Simulation summary

In7PAs6 (R3m, no. 160), ε_[11-20] = -1%, uniaxial by DFT-PBEsol (remark: without LO-TO splitting) => highest zone-center phonon 310 cm-1
Li2GaAlSe2S2 (C2, no. 5) by MACE-MPA-0 (machine-learned potential) => lowest optical phonon at the zone centre (negative if imaginary) 89.22 cm⁻¹
NbPt2 (Immm), +3% uniaxial strain along [010] by DFT-HSE06 => density of states within about 0.2 eV of the Fermi level 0.421 states/eV per atom, mean Fermi velocity 7.906 10⁵ m/s, energy relative to the unstrained cell 9.440 meV/atom, uniaxial stress, positive in tension 6.837 GPa
ordered LaAl0.5Ga0.5 (Amm2, no. 38), lattice parameters set to La2AlSi values by DFT-PBEsol => density of states within about 0.2 eV of the Fermi level 0.956 states/eV per atom, mean Fermi velocity 2.491 10⁵ m/s
L21 MnPd2In, ε_biax = +1.5% in the (001) plane by DFT-r2SCAN => theoretical band gap 0.0 eV
Cs4IF3 (Pm-3m, no. 221) by DFT-r2SCAN => formation energy -2.4 eV/atom
ordered Mg0.25Zn0.75Te (Pm, no. 6) by DFT-PBEsol (remark: without LO-TO splitting) => highest zone-center phonon 269 cm-1
MgCd3Hg2Te6 (P3m1), +2.4% uniaxial strain along [1-100] by DFT-PBEsol (remark: doubtful: differences from other cells or methods may come from unequal k-meshes, smearings or other settings) => lowest optical phonon at the zone centre (negative if imaginary) 16.25 cm⁻¹
LaAgOSe (P4/nmm, no. 129), ε_[001] = -1%, uniaxial by DFT-r2SCAN => static dielectric constant 22
BiVO4 (C2) by PBEsol+U => volume 15 Å³/atom [expt.: BiVO4 (Pbcn): volume = 13.44 Å³/atom (diffraction)]
CaYAgIn (F-43m) by DFT-r2SCAN => volume 26 Å³/atom
ZnGa2SeSTe2 (P1, no. 1), ε_biax = -3% in the (100) plane by DFT-HSE06 => theoretical smallest direct gap 2.184 eV
SrMg3SnN4 (Cm, no. 8) by SevenNet-0 (machine-learned potential) => shear modulus (Hill average) 46.16 GPa, Young's modulus (Hill average) 119.5 GPa, Poisson's ratio (Hill average) 0.294, longitudinal speed of sound in a polycrystal 6.117 km/s, transverse speed of sound in a polycrystal 3.301 km/s, elastic Debye temperature 448.8 K
CsTiO6Br (P312, no. 149) by MACE-MPA-0 (machine-learned potential) => volume 18 Å³/atom
WRuCoCu (Pmmm, no. 47) by PET-OMat-S (machine-learned potential) => volume 13 Å³/atom
HfIr2Si2 (I4/mmm, no. 139) by DFT-HSE06 => density of states within about 0.2 eV of the Fermi level 0.260 states/eV per atom